compound, symmetry, system, functional, remark, result, experiment
NaScSe2O6, #62, -, r2SCAN+rVV10, -, atomisation energy per atom 4.69 eV per atom, -
CoPt3, Pm-3m, -, AM05, -, cell volume per atom 14 Å³ per atom, volume = 14.06 Å³/atom (diffraction)
half-Heusler hafnium nickel tin, -, -, PBE0, -, C33 267 GPa; C44 84.5 GPa; C66 84.5 GPa, -
chromite (FeCr2O4), -, -, HSE06+D3, D3 may have made this false; in its own antiferromagnetic order, net spin moment 0.0 Bohr magnetons per atom, saturation moment per atom = 0.11 μB (spinel)
delta-dinickel silicide, -, -, r2SCAN-L, -, cell volume per atom 11 Å³ per atom, volume = 10.92 Å³/atom (diffraction)
cesium bismuth bromide, #164, -, DFT (r2SCAN), -, calculated E_gap 2.9 eV, "optical gap = 2.6 eV (trigonal layered perovskite derivative, powder, UV-vis diffuse reflectance)"
AsSeI, #14, on the r2SCAN+rVV10 structure, G0W0@r2SCAN, -, calculated Eg^dir 2.34 eV, -
filled skutterudite Ru4CeP12, -, -, BEEF-vdW, -, a-axis lattice constant 8.097 Å, a = 8.038 Å (filled skutterudite)